Calculated properties

Calculations on an indium dopant on an aluminum site (site 2 of 2) in Ga4Al4PAs7 (#146) (substituted fraction x = 1/8) with DFT-LDA yield a calculated HOMO-LUMO energy gap ΔEHL of 0.000 eV.
Calculations on a niobium dopant on a zirconium site (site 1 of 3) in HfZr3S7Se (#156) (substituted fraction x = 1/9) with HSE06+D3(BJ) yield a calculated HOMO-LUMO energy gap ΔEHL of 0.000 eV.
With DFT (PBEsol), we obtain for a neutral tin vacancy in Pb2Sn2SSe3 (#166) (supercell of 32 atoms) a calculated HOMO-LUMO energy gap ΔEHL of 0.000 eV.
Calculations on a neutral germanium vacancy (site 5 of 9) in ordered Sn0.0625Ge0.5625Si0.375 (#160) (supercell of 48 atoms) with r²SCAN+SOC yield a calculated HOMO-LUMO energy gap ΔEHL of 0.000 eV.
Calculations on a phosphorus dopant on a nitrogen site (6-fold site) in Mg3BN3 (#123) (substituted fraction x = 1/24) with BLYP yield a calculated HOMO-LUMO energy gap ΔEHL of 0.000 eV.
With r²SCAN0, we obtain for a neutral nickel vacancy in HMnNiO3 (#36) (supercell of 24 atoms) a calculated HOMO-LUMO energy gap ΔEHL of 1.493 eV, a total spin moment ms of the cell of 2 μ_B and a maximum spin magnetic moment on a single atom of 3.756 μ_B.
With r2SCAN meta-GGA, we obtain for an arsenic dopant on a copper site (site 1 of 2) in kesterite-type Cu2ZnSnSe4 (substituted fraction x = 1/8) a calculated HOMO-LUMO energy gap ΔEHL of 0.000 eV.
Calculations on a gold dopant on a lead site in RbPbAs (#186) (substituted fraction x = 1/8) with PBEsol0 yield a calculated HOMO-LUMO energy gap ΔEHL of 0.000 eV.
With HSE12s, we obtain for kesterite-type Cu2ZnGeTe4 a calculated HOMO-LUMO energy gap ΔEHL of 0.598 eV.
With DFT-LDA, we obtain for a neutral Mn interstitial in K3MnH5 (I4/mcm) (36-atom cell) (remark: not the ground state) a calculated HOMO-LUMO energy gap ΔEHL of 0.056 eV.
Calculations on a neutral Se interstitial in Cu6MnWSe8 (P-4m2) (32-atom cell) with DFT (PBEsol) yield a calculated HOMO-LUMO energy gap ΔEHL of 0.000 eV.
Calculations on Hg3Zn5S3Se5 (P3m1) with TM yield a calculated HOMO-LUMO energy gap ΔEHL of 0.183 eV.
Calculations on a tin dopant on a gallium site in CuCd2GaS4 (#8) (substituted fraction x = 1/4) with DFT-LDA yield a calculated HOMO-LUMO energy gap ΔEHL of 0.000 eV.
Calculations on a neutral phosphorus vacancy (site 1 of 4) in In7GaP4As4 (#160) (supercell of 48 atoms) with HSE06 hybrid DFT yield a calculated HOMO-LUMO energy gap ΔEHL of 0.000 eV and a maximum spin magnetic moment on a single atom of 0.080 μ_B.
With HSE06 hybrid DFT, we obtain for In substituting for Si in SiSb4Te7 (P-3m1) (1 in 4) a calculated HOMO-LUMO energy gap ΔEHL of 0.000 eV.
Calculations on an oxygen dopant on a selenium site (3-fold site) in laitakarite (Bi4Se3) (substituted fraction x = 1/12) with HSE06+D3(BJ) yield a calculated HOMO-LUMO energy gap ΔEHL of 0.000 eV.
With HSE12, we obtain for an antimony dopant on a mercury site in Mg2CdHgSe4 (#1) (substituted fraction x = 1/4) a calculated HOMO-LUMO energy gap ΔEHL of 1.427 eV, a total spin moment ms of the cell of 1 μ_B and a maximum spin magnetic moment on a single atom of 0.514 μ_B.
Calculations on a neutral tellurium vacancy (site 3 of 5) in Sn2Ge4SeTe5 (#6) (supercell of 24 atoms) with HSE06 hybrid DFT yield a calculated HOMO-LUMO energy gap ΔEHL of 0.196 eV.
With HSE06 hybrid DFT, we obtain for an oxygen dopant on a hydrogen site in Cs2LiMnH6 (#164) (8.33% O-doped) a calculated HOMO-LUMO energy gap ΔEHL of 2.022 eV, a total spin moment ms of the cell of 5 μ_B and a maximum spin magnetic moment on a single atom of 2.301 μ_B.
With r²SCANh, we obtain for HgRhF6 (#148) a calculated HOMO-LUMO energy gap ΔEHL of 1.447 eV and a maximum spin magnetic moment on a single atom of 0.677 μ_B.
Calculations on a sodium dopant on an aluminum site in C54 RuAl2 (25% Na-doped) with HSE06 hybrid DFT yield a calculated HOMO-LUMO energy gap ΔEHL of 0.000 eV.
With rVV10, we obtain for As substituting for Sb in tetradymite-type Sb2SeTe2 (R-3m) (12.5% As) a calculated HOMO-LUMO energy gap ΔEHL of 0.198 eV and a calculated largest gap near EF of 0.214 eV. As measured, undoped Sb2SeTe2 (R-3m) has a band gap of 0.34 eV (296 K, optical transmission).
Calculations on a lead dopant on a gallium site (next to 2 As and 2 Sb) in ordered GaAs0.25Sb0.75 (#115) (substituted fraction x = 1/16) with HSE06 hybrid DFT yield a calculated HOMO-LUMO energy gap ΔEHL of 0.000 eV.
Calculations on a silicon dopant on a phosphorus site (site 4 of 4) in Al6NP4As (#6) (substituted fraction x = 1/8) with HSE06 hybrid DFT yield a calculated HOMO-LUMO energy gap ΔEHL of 0.000 eV.